How well do first-principles methods describe Ba8W3Re2O24 (R-3m)?

Volume: calculated: r²SCAN 14.71 Å³/atom | lab: 14.64 Å³/atom (diffraction)